r²SCAN gives ScCuSi(21-31) surface (P-62m, No. 189) an E_surf of 1.75 J/m2.

r²SCAN+rVV10 predicts that Sc6Ru7Ga16 (Fm-3m, No. 225) has a K0 of 138 GPa.

PET-OMATPES, in a cluster expansion on structures that the potential relaxed and DFT didn't predicts that half-Heusler NiZnSb (pair: Ni Zn) has a proportion of antisites at 1000 K predicted by a cluster expansion of machine learning interatomic potential energies of 0.0 % and a cluster-expansion ordering energy based on a machine-learned interatomic potential of 229 meV per atom.

r²SCAN gives Mn2Co3Al (Cmmm, No. 65) an E_f of -0.27 eV atom⁻¹.

r²SCAN+rVV10 gives LiPdBi2 (P-3m1, No. 164) a magnetic moment per atom of 0.00 μB/atom.

r²SCAN gives Ti2Al(101) surface (I4/mcm, No. 140) an E_surf of 1.78 J/m2.

HSE06+D3 gives BiBO3 (P21/c) a volume per atom of 12.8 Å³/atom. In experiments on it, the volume is 13.07 Å³/atom (diffraction).

r²SCAN predicts that Ca2ZnAsN(211) surface (P4/mmm, No. 123) has a work function φ of 3.00 eV.